Simulation summary

- L12 HfRh3: AM05 near-Fermi-level density of states (DOS, window half-width ≈ 0.2 eV) 0.926 states/eV per atom, mean magnitude of the group velocity on the Fermi surface 4.138 10⁵ m/s
- sodium bismuth sulfide [Fdd2]: HSE06@PBE calculated electronic band gap 1.66 eV [expt.: NaBiS2 (alloy, Fm-3m): band gap 1.4 eV (nanostructure, optical absorption)]
- In2Al2GaAs5 [C2]: DFT-PBEsol formation energy per atom -0.31 eV/atom
- Hf4WC5 [R-3m], tantalum on the hafnium site (Ta_Hf) (site 1 of 2), sublattice concentration 1/12: DFT-PBEsol near-Fermi-level density of states (DOS, window half-width ≈ 0.4 eV) 0.196 states/eV per atom